formula	space group	system	experiment	method	result
Pt₅RuGe₂Si	No. 6	-	-	MACE-MPA-0 (machine-learned potential)	bulk elastic modulus 173 GPa
Sr₂SeSO₂	No. 9	-	-	PBEsol	hole effective mass m_h* harmonically averaged over directions 1.337 mₑ
1T-SnSSe	-	+3.6% uniaxial strain along [11-20]	-	PET-MAD-S 1.6+D3(BJ) (machine-learned potential)	energy relative to the unstrained structure 8.745 meV per atom; axial stress under uniaxial loading (tensile positive) 3.059 GPa
ScAlO₃	No. 161	at 7.5 GPa	ScAlO3 (Pnma) at ambient pressure: volume = 9.30 Å³/atom (diffraction)	PET-OMAD-S (machine-learned potential)	average volume per atom 9 Å³/atom